DFT results

vdW-DF2 run on TlHgCl3 in Pnma finished: V/N = 31.0 Å^3/atom
HSEsol run on Gd211 in Pnma finished: V/N = 13.7 Å^3/atom; vs experimental value: volume = 14.16 Å³/atom (diffraction)
BLYP run on jamesonite Pb4FeSb6S14 (remark: it relaxed far from the starting structure) finished: V/N = 28.9 Å^3/atom; vs experimental value: volume = 24.27 Å³/atom (296 K, diffraction)
BLYP run on szomolnokite (FeSO4·H2O) in C2/c finished: V/N = 11.1 Å^3/atom; vs experimental value: volume = 10.12 Å³/atom (diffraction)